Crystal, Symmetry, Case, Theory, Average volume per atom [A^3/atom], experimental value
ThTeF2, Cmcm, -, r²SCAN+D4, 23.4, -
neodymium phosphate, No. 21, -, DFT-PBEsol, 14.4, NdPO4 (P21/c): volume 12.14 Å³/atom (diffraction)
YGeBr2Cl3, No. 11, -, r²SCAN+D4, 29.5, -
ZrAu2, I4/mmm, -, r²SCAN+rVV10, 18.5, -
Ir5Ga4Sn, No. 107, -, DFT-r2SCAN, 15.0, -
Sr3Pd2As2, Immm, -, DFT-r2SCAN, 27.5, -
Zn3S2Cl2, No. 47, -, DFT-r2SCAN, 23.3, -
C11b HfPd2, -, -, DFT-r2SCAN, 16.8, -
NaAu2TaS4, I-42m, -, r²SCAN+rVV10, 21.5, -
sudburyite (PdSb), P63/mmc, -, r²SCAN+rVV10, 20.4, volume 20.10 Å³/atom (diffraction)
NdIrSi3, No. 107, -, DFT-r2SCAN, 17.7, -
ScS2, Immm, -, DFT-PBE, 19.5, -
LiGaO2, Pna21, -, r²SCAN+rVV10, 10.6, volume 10.75 Å³/atom (diffraction)
Sc2In2Zr3N4, No. 166, spin-unpolarized, DFT-r2SCAN, 14.9, -
L12 Pt3Sn, No. 221, -, DFT-r2SCAN, 16.3, volume 16.00 Å³/atom (diffraction)
Ac2BiTe, No. 141, -, DFT-r2SCAN, 39.4, -